First-principles data

- BeMnSe2 in I-42d: HSE06 (remark: doubtful: it includes the strain energy of another functional's geometry) ΔEf -0.97 eV/atom
- TiScBr6 in R-3: PET-OMat-S (machine-learned potential) cell volume per atom 29.1 Å^3/atom
- BaMg2AgSi in I4mm: mBEEF (remark: doubtful: the average over energy may be far from the value at the Fermi level itself, and can even change the other way) density of states within about 0.2 eV of the Fermi energy 0.419 states/eV per atom
- InCoGaF6 in C2: r²SCAN+rVV10 ΔEf -2.43 eV/atom
- CaCdCu4O6 in Pmm2: PBEsol optical reflectance for 589 nm light 25.52 %, refractive index at 589 nm 1.897, k at 589 nm 1.340, refractive index at 193 nm 1.755, k at 193 nm 1.081
- TaIr in Pm-3m: HSE06 (remark: doubtful: it includes the strain energy of another functional's geometry) ΔEf -0.31 eV/atom
- Al2NbB4 in Immm: PBEsol cell volume per atom 9.5 Å^3/atom
- Au7Pt in I4/mmm: r²SCAN ΔEf 0.01 eV/atom
- Co2NiAg in P21/m: BEEF-vdW (remark: doubtful: it includes the strain energy of another functional's geometry) ΔEf 0.32 eV/atom
- NbPt3 in Pm-3m: r²SCAN density of states within about 0.2 eV of the Fermi energy 1.291 states/eV per atom, avg. Fermi velocity vF 2.614 10⁵ m/s, GH 76.46 GPa, Young's modulus E in the Hill approximation 209.5 GPa, C11 361.7 GPa, C12 222.5 GPa
- ZrSeHBr in R3m: RPA@r²SCAN ΔEf -1.31 eV/atom
- Ni5Cu in P-6m2, -1.5% biaxial strain in the (0001) plane: HSE06 density of states within about 0.2 eV of the Fermi energy 0.312 states/eV per atom, near-EF spin polarization -32.28 %, largest single-site spin moment (m_max) 1.066 Bohr magnetons
- InAl3As2P2 in P3m1: PBEsol conduction-band effective mass 0.36 m0
- CaAu2Sn7 in I4/mmm, under uniaxial strain of +2.25% in the [001] direction: PBEsol cell volume per atom 25.7 Å^3/atom
- MoZrSnSe6 in P312: rev-vdW-DF2 (remark: without LO-TO splitting) highest phonon wavenumber at q = 0 (without LO–TO splitting) 233 cm^-1
- Rb2NaNF6 in Fm-3m: SCAN+rVV10 cell volume per atom 13.5 Å^3/atom
- V6WNb in P4/mmm: r²SCAN computed band gap Eg 0.00 eV
- Fe5Co4Ni in P4/m: MEAM (force field) GH 72.54 GPa, Young's modulus E in the Hill approximation 195.0 GPa, C11 317.5 GPa, C12 115.3 GPa, C13 192.9 GPa, C33 239.5 GPa
- VPt3 in Pm-3m, +3% biaxial strain in (001), no Poisson relaxation: PBEsol density of states within about 0.2 eV of the Fermi energy 1.172 states/eV per atom, near-EF spin polarization 74.70 %, largest single-site spin moment (m_max) 1.440 Bohr magnetons, average in-plane normal stress (+ tensile, − compressive) 15.33 GPa [lab value: unstrained VPt3 (phase not stated): ordered moment = 1 μB (for V, 1.7 K, atomically ordered)]
- C5H7N11O6 in P-1, at 1 GPa: HSE06+D3(BJ) (remark: doubtful: the cell isn't fully relaxed) cell volume per atom 9.5 Å^3/atom [lab value: C5H7N11O6 (P-1) at ambient pressure: volume = 9.97 Å³/atom (150 K, diffraction)]
- BaLaMn2S5 in P4/mmm, at 2 GPa: PBEsol ΔV/V -3.904 %
- 6H-SiC in P63mc: r²SCAN (remark: doubtful: the k-points may have missed a band edge, or a crossing of bands) conduction-band effective mass 0.59 m0 [lab value: electron mass = 0.69 m_e (6H)]
- TiSeS4 in P2/m, -1.2% (100) biaxial strain: rev-vdW-DF2 strong-absorption onset (α = 10 μm⁻¹) 0.958 eV, optical reflectance for 589 nm light 40.87 %, refractive index at 589 nm 3.534, k at 589 nm 1.830, refractive index at 193 nm 0.681, k at 193 nm 1.758
- Ca5MgTe5S in Cm, +1.5% biaxial strain in the (100) plane: HSE06 unit cell dimension a 7.596 Å, length of lattice vector b 13.33 Å, lattice constant c 7.748 Å, theoretical density 4.051 g cm⁻³, mean distance to the closest neighbouring atom 2.959 Å, minimum first-shell distance around Ca 2.960 Å